How well do first-principles methods describe CuAlTe2 (I-42d)?

Lattice thermal conductivity at 300 K. Calculations give 10.58 W/(m K) with Boltzmann equation in PET-MAD, on a structure that the potential relaxed and DFT didn't, by the Boltzmann equation in a learned potential. Experiment gives 0.032 W/(cm K), or 3.2 W/(m K) (thermal conductivity, chalcopyrite), 5.6 W/(m K) (thermal conductivity, 300 K, less the electrons' part) and 0.0325 W/(cm K), or 3.25 W/(m K) (thermal conductivity, chalcopyrite).